| formula | space group | system | functional | volume [Å3/atom] | measured |
|---|---|---|---|---|---|
| K2PbF6 | P-3m1 | - | vdW-DF-C09 | 15 | - |
| SnSiGe2 | P3m1 | pressure: 3 GPa | GFN1-xTB (tight binding) | 25 | - |
| Pb3ZnSeTe3 | Amm2 | - | DFT (r2SCAN) | 33 | - |
| α-O | C2/m | at 1.5 GPa | PBEsol+D3(BJ) | 15 | - |
| Li2BaCaSb2 | P-3m1 | - | hybrid DFT (HSE06) | 28 | - |
| RbNaCdTe2 | I-4m2 | - | DFT (r2SCAN) | 35 | - |
| CdB2GeO6 | R-3 | - | DFT (r2SCAN) | 10 | - |
| PdCu4 | I4/m | ε_[001] = +1.5%, uniaxial | r²SCAN+SOC | 12 | unstrained PdCu4 (P42/m): volume 12.44 Å³/atom (diffraction) |
| NaCuHgSnSSe3 | P1 | - | DFT-PBEsol | 26 | - |
| LiAl2S3I | Cm | - | DFT (r2SCAN) | 24 | - |
| SrPbSO6 | P312 | - | hybrid DFT (HSE06) | 13 | - |
| Ga3NAs2 | P3m1 | - | CAM-B3LYP | 19 | - |
| MgCdSTe | R3m | - | DFT (r2SCAN) | 29 | - |
| 2H-WS2 | P63/mmc | - | rev-vdW-DF2 | 18 | volume 17.68 Å³/atom (diffraction) |
| Cd2Si2PSbAs2 | C2 | ε_[010] = +1%, uniaxial | mBEEF | 25 | - |
| Nb10ReNi | I4/mmm | - | hybrid DFT (HSE06) | 17 | - |
| Mg2VO4 | C2/m | - | DFT-PBEsol | 11 | - |
| ThOF2 | Pmmn | - | DFT-PBEsol | 12 | - |
| Ti2Pt2PbSi | P-4m2 | - | DFT-PBEsol | 18 | - |
| BeAg2SnTe4 | I-42m | - | DFT-PBEsol | 29 | - |
| SiGe | Iba2 | - | HISS | 19 | - |
| ScNbAl4 | F-43m | - | DFT (r2SCAN) | 17 | - |
| NbW2Mo2C5 | P3m1 | - | OFR2 | 11 | - |
| HfNb3N4 | Pmmm | - | DFT-PBEsol | 11 | - |